Computed values

Formula  Symmetry  Method  Remark  Result  observed
CaSbF5  C2/c  DFT (r2SCAN)  -  distance to the next valence band 0.64 eV  -
monoclinic Y6Ge3TeS2  C2/m  r2SCAN+rVV10  -  mean Bader charge (Y) 1.75 e; mean Bader charge (Ge) -2.03 e; mean Bader charge (Te) -1.39 e; mean Bader charge (S) -1.53 e  -
V  P63/mmc  DFT (r2SCAN)  -  interband ε2 (3 eV) 28; interband ε2 (5 eV) 8.7  -
cubic Zn3BaP3  Pm-3n  DFT (r2SCAN)  -  interband ε2 (0.5 eV) 15; interband ε2 (0.75 eV) 9.5; interband ε2 (1 eV) 11; interband ε2 (1.25 eV) 3.7; interband ε2 (1.5 eV) 1.7; interband ε2 (2 eV) 1.5  -
cubic PtP4F12  I-43m  hybrid DFT (HSE06)  -  computed least direct gap 6.40 eV; computed band gap with spin-orbit coupling 6.34 eV; computed least direct gap with spin-orbit coupling 6.34 eV  -
orthorhombic CuAgSbO4  Imma  hybrid DFT (HSE06)  -  computed least direct gap 1.82 eV; computed band gap with spin-orbit coupling 1.77 eV  -
NaLa2IrO6  P21/c  DFT (r2SCAN)  -  sizes of spin moments (with spin-orbit coupling, Ir) 0.74 μB  -
monoclinic NpCsTe2Cl  P2_1/m  r2SCAN+rVV10 shifted to the HSE06 gap  -  refractive index at 589 nm (nearly perpendicular to the bc plane) 2.19; refractive index at 589 nm (at 29° from c) 2.70; refractive index at 589 nm (at 28° from b) 2.88  -
orthorhombic dicobalt nitride (Co2N)  Pnnm  DFT (r2SCAN)  -  shear modulus 98.5 GPa; Young's modulus 254 GPa; Poisson ratio 0.29; density 7.97 g/cm³; hydrostatic bulk modulus 199 GPa; universal anisotropy index 0.25  density = 7.66 g/cm³ (X-ray density)
tetragonal Al6PdY  P4/mmm  DFT (r2SCAN)  -  mean interband ε2 from 800 to 2500 nm 37  -
rhombohedral Ti4CeS8  R-3m  DFT (r2SCAN)  -  volume 21 Å³/atom  -
hexagonal Sn3Lu5  P6_3/mcm  DFT (r2SCAN)  -  mean interband ε2 from 800 to 2500 nm 21  -
ZrCo  Pnma  DFT (r2SCAN)  -  formation energy -0.2 eV/atom  ZrCo (Pm-3m): formation enthalpy = -71.6 kJ/mol, or -0.371 eV/atom (298 K, direct synthesis calorimetry)
tetragonal Ni2NpGe2  I4/mmm  DFT (r2SCAN)  -  states at Fermi level with spin-orbit coupling 0.75 per eV per atom  -
rhombohedral Ac3CeO6  R-3  hybrid DFT (HSE06)  -  sizes of the largest moments within atomic spheres (Ce) 0.94 μB  -
orthorhombic B2SO6  Ibam  DFT (r2SCAN)  -  elastic constant (C11) 146 GPa; elastic constant (C12) 4.1 GPa; elastic constant (C13) 5.6 GPa; elastic constant (C22) 186 GPa; elastic constant (C23) 90.6 GPa; elastic constant (C33) 257 GPa  -
orthorhombic Al2GaPt2NiHf3  Amm2  DFT (r2SCAN)  -  electrons per atom (filled shells, Ga 4s) 1.1; band centre from the Fermi level (filled shells, Ga 4s) -7.24 eV; electrons per atom (filled shells, Ga 4p) 2.5; band centre from the Fermi level (filled shells, Ga 4p) -3.44 eV; electrons per atom (filled shells, Al 3p) 2.4; band centre from the Fermi level (filled shells, Al 3p) -3.49 eV  -
CuIrTeO6  C2/c  r2SCAN+U  -  mean Bader charge (Cu) 1.30 e; mean Bader charge (Ir) 1.85 e; mean Bader charge (Te) 3.26 e; mean Bader charge (O) -1.07 e  -
hexagonal CuLaSb  P6_3/mmc  DFT (r2SCAN)  metallic, and in good metals electrons carry most of the heat  bulk over shear modulus 1.57; longitudinal sound speed 4.27 km/s; transverse sound speed 2.51 km/s; mean sound speed 2.78 km/s; Debye temperature 283 K; minimum lattice thermal conductivity 0.61 W/(m K)  -
tetragonal Zn2Ni9Mo  P4/mmm  DFT (r2SCAN)  -  elastic constant (C11) 297 GPa; elastic constant (C12) 169 GPa; elastic constant (C13) 171 GPa; elastic constant (C33) 285 GPa; elastic constant (C44) 138 GPa; elastic constant (C66) 135 GPa  -
monoclinic fluorophenol (C6H5OF)  P2_1  r2SCAN+SOC  -  r2SCAN gap with the coupling 4.11 eV  -
orthorhombic GaNi2Y  Pmma  DFT (r2SCAN)  -  electrons per atom (filled shells, Y 4d) 2.2; band centre from the Fermi level (filled shells, Y 4d) -2.61 eV; electrons per atom (filled shells, Ni 3d) 8.9; band centre from the Fermi level (filled shells, Ni 3d) -1.97 eV; electrons per atom (filled shells, Ga 4s) 1.2; band centre from the Fermi level (filled shells, Ga 4s) -6.89 eV  -
trigonal Sc3TeCl7  P3m1  r2SCAN+SOC  -  valence spin splitting 0.00 meV; conduction spin splitting 0.00 meV  -
tetragonal iron diindium tetrasulfide (FeIn2S4)  I-42m  r2SCAN+rVV10  -  bulk over shear modulus 2.00; longitudinal sound speed 3.98 km/s; transverse sound speed 2.18 km/s; mean sound speed 2.43 km/s; Debye temperature 251 K; minimum lattice thermal conductivity 0.56 W/(m K)  -